When monoclinic ordered In₀.₈Al₀.₂P₀.₆Sb₀.₄(0 1 0) surface (space group Cm) (6.4 Å film) is calculated with DFT-PBEsol, the valence band maximum below the vacuum level is 5.09 eV.
We ran DFT-PBE on rhombohedral CaMgO₂(101̄0) surface (space group R3̄m) (3.7 Å film) and found that its valence band maximum below the vacuum level is 3.98 eV.
We ran HSEsol on a sheet of Th2SeS5 (space group Pm) (1 layer) (remark: doubtful) and found that its valence band maximum below the vacuum level is 6.78 eV.
We ran DFT-PBEsol on the (110) surface of Mg2CdZnO4 (space group P4mm) (6.6 Å film) and found that its valence band maximum below the vacuum level is 4.89 eV.
We ran DFT-PBE on orthorhombic Ga₂InP₃(0 1 0) surface (space group Imm2) (11.8 Å film) and found that its valence band maximum below the vacuum level is 5.30 eV.
When orthorhombic ordered Ga₀.₂Al₀.₈Sb(1 0 0) surface (space group Imm2) (8.7 Å film) is calculated with HSE06+D3(BJ), the valence band maximum below the vacuum level is 5.22 eV.
As measured, MoS2 (2H monolayer, P63/mmc) has an ionisation energy of 6.02 eV (monolayer, UPS). We ran DFT (LDA) on a sheet of 3R-MoS2 (space group R3m) (1 layer) and found that its valence band maximum below the vacuum level is 6.15 eV.
When the (100) surface of Cd3SeTe2 (space group I-4m2) (6.7 Å film) is calculated with DFT-PBEsol, the valence band maximum below the vacuum level is 5.29 eV.
When a nanosheet of rhombohedral WSSe (space group R3m) (1 layer) is calculated with DFT (LDA) (remark: doubtful), the valence band maximum below the vacuum level is 6.03 eV.
When trigonal PbSi₃C₄(112̄0) surface (space group P3m1) (6.5 Å film) is calculated with DFT-PBEsol, the valence band maximum below the vacuum level is 4.46 eV.
When a nanosheet of monoclinic SnZrS₄ (space group P2/m) (3 layers) is calculated with r2SCAN+rVV10, the valence band maximum below the vacuum level is 6.86 eV.
We ran r2SCAN+D4 on a nanosheet of monoclinic Bi₅SbTe₉ (space group Cm) (1 layer) and found that its valence band maximum below the vacuum level is 5.42 eV.